DFT results

With HSE06, we obtain for the (11-20) surface of RbScGeBr6 [P312] (7.0 Å film) an ionization potential of 7.14 eV.
Calculations on a sheet of ZrS2 [R-3m] (1 layer) with HSE06+D3 yield an ionization potential of 7.08 eV. Experimentally, ZrS2 (P-3m1) has an ionisation energy of 6.9 eV (single crystal, (001) face, photoemission threshold).
Calculations on a two-dimensional structure of Sn2ZnO3 [No. 59] (2L) with r2SCAN yield an ionization potential of 4.63 eV.
With HISS, we obtain for the (100) RaAg2SnSe4 surface [No. 23] (10.5 Å thick layer) (remark: doubtful: the cells may differ in a second way, such as a distortion that only some of them made, so their differences needn't come from the stated change) an ionization potential of 6.05 eV.
With HSE06+D3(BJ), we obtain for a two-dimensional structure of In3Ga3STe5 [No. 8] (2L) (remark: doubtful) an ionization potential of 5.45 eV.
With LDA, we obtain for the (010) KCN surface [No. 9] (6.5 Å thick layer) an ionization potential of 5.98 eV.
With HSE03, we obtain for the (010) Rb4IrO4 surface [No. 12] (6.5 Å thick layer) an ionization potential of 1.98 eV.
Calculations on a two-dimensional structure of InSiS3 [No. 12] (2L) with LDA yield an ionization potential of 6.11 eV.
Calculations on the (110) post-perovskite MgSiO3 surface (10.3 Å thick layer) with PBEsol+D3(BJ) yield an ionization potential of 5.88 eV.
With r2SCAN+rVV10, we obtain for a two-dimensional structure of SnSSe [No. 15] (3L) an ionization potential of 6.61 eV.
Calculations on a two-dimensional structure of In2Po5 [No. 12] (1L nanosheet) with TASK yield an ionization potential of 4.73 eV.
Calculations on the (11-20) RbCrSe2 surface [No. 160] (5.7 Å thick layer) with HSE06 (remark: doubtful: the cell's symmetry or starting geometry may have kept it from a lower structure) yield an ionization potential of 3.81 eV.